{"formula": "Fe2Sb2O7", "sg": "C2/m, #12", "xc": "HSE", "remark": "not the ground state", "calculated E_gap [eV]": 0.00}
{"formula": "potassium hexafluorotantalate(V)", "sg": "Fm-3m, #225", "xc": "GGA-PBEsol", "remark": "doubtful", "CBM effective mass [m_e]": 7.34}
{"formula": "C15 NbCo2", "case": "+3% uniaxial strain along [111], other dimensions held", "xc": "r²SCAN+SOC", "density of states within about 0.2 eV of the Fermi energy [states/eV per atom]": 1.538, "E_strained − E_unstrained [meV per atom]": 14.32, "σ_uniaxial (tensile > 0) [GPa]": 11.69}
{"formula": "Sc2SbAsO6", "sg": "R3m", "case": "+0.8% biaxial strain in the (10-10) plane", "xc": "r²SCAN", "lowest optical phonon frequency at Γ (imaginary shown as negative) [1/cm]": 74.94}
{"formula": "In2Ga2As3Sb", "sg": "P3m1, #156", "case": "+0.5% biaxial strain in the (0001) plane", "xc": "rev-vdW-DF2", "volume [Å³/atom]": 28.0}
{"formula": "Na2ZnSnSe2S2", "sg": "C2, #5", "xc": "PET-OMat-S (machine-learned potential)", "bulk elastic modulus [GPa]": 33}
{"formula": "LaCo2Sn2B", "sg": "P4/mmm, #123", "case": "on the lattice of LaCo2Ga2B", "xc": "GGA-PBEsol", "remark": "without LO-TO splitting", "ω_max(Γ) [1/cm]": 540}
{"formula": "Mg2Si2PSb3", "sg": "C2", "xc": "PET-OMAD-S (machine-learned potential)", "E_form [eV per atom]": -0.11}
{"formula": "In6As5N", "sg": "P31m, #157", "case": "+1% biaxial strain in the (10-10) plane, other dimensions held", "xc": "r²SCAN", "E_strained − E_unstrained [meV per atom]": 2.398, "⟨σ∥⟩ (tension positive) [GPa]": 1.470}
{"formula": "Li2HgBr4", "sg": "I-42m, #121", "case": "at 0.5 GPa", "xc": "GGA-PBEsol", "lowest optical phonon frequency at Γ (imaginary shown as negative) [1/cm]": 42.51, "mean electronic dielectric constant ε∞": 3.771, "long-wavelength refractive index n∞ averaged over polarisation directions": 1.942, "Δn (ne − no)": -0.013}
{"formula": "ScMn5", "sg": "F-43m, #216", "xc": "TPSS", "remark": "not the ground state", "density of states within about 0.2 eV of the Fermi energy [states/eV per atom]": 1.736, "spin polarisation near the Fermi level [%]": -67.03, "highest spin magnetic moment among all atomic sites [μB]": 3.893}
{"formula": "Cd2Ag3", "sg": "Immm, #71", "case": "-4.5% uniaxial strain along [001], other dimensions held", "xc": "r²SCAN", "density of states within about 0.2 eV of the Fermi energy [states/eV per atom]": 0.265, "E_strained − E_unstrained [meV per atom]": 18.72, "σ_uniaxial (tensile > 0) [GPa]": -7.654}
{"formula": "Ti3TaC", "sg": "Pm-3m", "xc": "r²SCAN+D3(BJ)+SOC", "volume [Å³/atom]": 14.7}
{"formula": "Ge7C", "sg": "Amm2, #38", "case": "+1.6% biaxial strain in the (001) plane", "xc": "LDA", "volume [Å³/atom]": 19.4}
{"formula": "NbCoSi", "sg": "P4/nmm", "xc": "r²SCAN", "E_form [eV per atom]": -0.66}
{"formula": "fluorite-type lanthanum dihydride", "sg": "Fm-3m, #225", "case": "+3% biaxial strain in the (110) plane", "experiment": "unstrained LaH2 (Fm-3m): volume 15.17 Å³/atom (diffraction)", "xc": "r²SCAN", "volume [Å³/atom]": 15.8}